First-principles data

HSE06 gives triclinic Mg₂Ag₂Ga₂SeS₅ in P1 a cell volume per atom of 22.7 A^3/atom. LDA (VWN) predicts that ferroelectric orthorhombic hafnium oxide has a theoretical direct gap E_g,dir of 4.490 eV. As measured, HfO2 (monoclinic, P21/c) has a smallest direct gap of 5.61 eV (powder, 300 K, diffuse reflectance). PET-OMAD-S (machine-learned potential) gives tetragonal intermetallic V₂MoAu in P4/mmm a formation energy of -0.08 eV per atom. PBEsol gives monoclinic indium aluminum bismuth antimonide (InAl₄BiSb₄) in Cm (remark: without LO-TO splitting) a highest phonon wavenumber at q = 0 (without LO–TO splitting) of 310 cm-1. mBJ gives hexagonal CsSnCO₃F in P-6m2 a directionally averaged hole effective mass (harmonic mean) of 0.660 m_e. r2SCAN predicts that orthorhombic Li₃Zr₃Pd₂PtGa₃ in Imm2 has a theoretical band gap E_g of 1.07 eV. PBEsol predicts that Cu3Si2 in C2/m has an isotropic aggregate V_P of 5.545 km/s, a polycrystalline shear wave velocity of 2.700 km/s and a Debye temperature from elastic constants of 391.2 K. PBEsol+D4 predicts that tetragonal MgSe (magnesium selenide) in P4₂/mnm (ε_biax = +0.8% in the (100) plane) has an energy relative to the unstrained structure of -1.428 meV/atom and a ⟨σ_∥⟩ (tension positive) of -0.366 GPa. B3LYP predicts that trigonal manganese nickel palladium oxide (MnNiPdO₆) in P312 (remark: doubtful: it includes the strain energy of another functional's geometry) has a ΔE_mix vs. P-31m MnPd₂O₆ and P-31m MnNi₂O₆ of 7.506 meV/atom. MACE-MPA-0 (machine-learned potential) predicts that α-tin in Fd-3m (ε_biax = -1.2% in the (001) plane) has a cell volume per atom of 35.5 A^3/atom. Experimentally, unstrained Sn (Fd-3m) has a volume of 34.19 Å³/atom (diffraction). SOGGA gives trigonal erbium scandium indium nitride (ErSc₃In₂N₆) in P3m1 (remark: doubtful: the cell isn't fully relaxed) a density of states within about 0.4 eV of the Fermi energy of 0.458 states/eV per atom, a spin polarization near the Fermi level of -93.72 % and a maximum local spin moment of 2.770 Bohr magnetons. PBEsol gives orthorhombic copper germanide (uniaxially strained by -0.5% along [001]) (remark: without LO-TO splitting) a highest phonon wavenumber at q = 0 (without LO–TO splitting) of 244 cm-1. LDA predicts that rhombohedral silver rhodium sulfide (AgRhS₂) in R-3m has a theoretical direct gap E_g,dir of 0.852 eV. HSE06 predicts that tetragonal intermetallic HfPdCu in I4mm has a theoretical band gap E_g of 0.00 eV. G0W0+BSE predicts that trigonal scandium indium aluminum nitride (ScInAlN₃) in P3m1 (ε_biax = +1% in the (0001) plane) has a BSE refractive index at 589 nm of 2.869. PET-MAD-S 1.6 (machine-learned potential) predicts that hexagonal VNbCSn in P-6m2 has a modulus of rigidity (Hill average) of 78.43 GPa, a Hill Young's modulus E_H of 197.6 GPa, an elastic constant C11 of 222.3 GPa, an elastic constant C12 of 77.30 GPa, an elastic constant C13 of 95.68 GPa and an elastic constant C33 of 259.1 GPa. Stillinger-Weber (force field) predicts that monoclinic ordered Hg₀.₅Zn₀.₅Se in Cm (1 GPa) has a cell volume per atom of 24.9 A^3/atom. r²SCAN+D4 predicts that trigonal GaSiO₃ in P-31m (+1.5% [0001]/[11-20] shear strain) has a theoretical direct gap E_g,dir of 4.662 eV. PBEsol+SOC predicts that trigonal platinum palladium telluride (PtPdTe₄) in P-3m1 (remark: doubtful: the average over energy may be far from the value at the Fermi level itself, and can even change the other way) has a density of states within about 0.2 eV of the Fermi energy of 0.489 states/eV per atom. HSE06+D3(BJ) gives trigonal SnTiSe₂Te₂ in P3m1 an elastic constant C33 of 51.89 GPa, an elastic constant C44 of 13.51 GPa and a Poisson's ratio (Voigt–Reuss–Hill average) of 0.283. r2SCAN gives RbMgN3O6 in R3 a calculated density of 2.974 g/cm³, an average nearest-neighbor distance ⟨d_NN⟩ of 1.488 Å, a length of lattice vector a of 7.375 Å, a lattice constant c of 8.814 Å and an average nearest-neighbor distance at the 12-coordinate Rb site of 3.021 Å. r²SCAN+D3(BJ) predicts that monoclinic Bi₄SOSe₂Cl₄ in Cm (uniaxially strained by +1.5% along [001]) has a theoretical band gap E_g of 1.76 eV. PBEsol gives rhombohedral Cd₇S₅Se₂ in R3m a theoretical band gap E_g of 0.55 eV. PBEsol gives trigonal hafnium vanadium indium carbide (HfVInC) in P-3m1 a lowest optical-branch frequency at the BZ center (negative for an imaginary mode) of 63.08 cm-1, a phonon resistivity ρ_ph perpendicular to c at T = 300 K of 30.58 μΩ·cm, a c-axis electron-phonon resistivity at 300 K of 209.4 μΩ·cm, a λ_ep of 0.654 and a conduction-electron mean free path at 300 K of 5.717 nm. r2SCAN predicts that hexagonal intermetallic Hf₆PtAl₂ in P-62m (4 GPa) has a lowest optical-branch frequency at the BZ center (negative for an imaginary mode) of 87.58 cm-1. PBEsol predicts that NbGaN2 in P3m1 has a cell volume per atom of 12.4 A^3/atom. rVV10 gives rhombohedral Bi₃InSe₃Te₃ in R3m a lowest optical-branch frequency at the BZ center (negative for an imaginary mode) of 18.39 cm-1. MACE-MPA-0+D3(BJ) (machine-learned potential) gives AlGa3GeAs2Se in Cm a modulus of rigidity (Hill average) of 27.57 GPa, a Hill Young's modulus E_H of 72.60 GPa, a largest normal-mode wavenumber at the simulation cell's Brillouin-zone center of 333.3 cm-1, a ΔE_mix vs. I-42m Ga₄GeAs₂Se and I-42m Al₄GeAs₂Se of -2.678 meV/atom, a Poisson's ratio (Voigt–Reuss–Hill average) of 0.316 and an isotropic aggregate V_P of 4.617 km/s. HSE06 gives rhombohedral calcium lanthanum tin oxide (CaLa₂SnO₆) in R3 (constrained to the PbLa₂SnO₆ lattice) a theoretical band gap E_g of 4.78 eV. r2SCAN predicts that B2 ruthenium aluminide in Pm-3m (ε_biax = +1.5% in the (110) plane) has a cell volume per atom of 13.5 A^3/atom. When unstrained RuAl (Pm-3m) is measured, the volume is 13.39 Å³/atom (diffraction). HSE06 predicts that TiMoInC in P-6m2 has a density of states within about 0.2 eV of the Fermi energy of 0.337 states/eV per atom. HSE06 gives tetragonal ZrO₂ (zirconia) in P4₂/nmc (20 GPa) a theoretical direct gap E_g,dir of 5.880 eV. As measured, ZrO2 (tetragonal, P42/nmc) has a smallest direct gap of 5.87 eV (film, nanostructure, 5 nm layers in Al2O3 nanolaminate, Al2O3 absorption subtracted, optical transmission and reflection).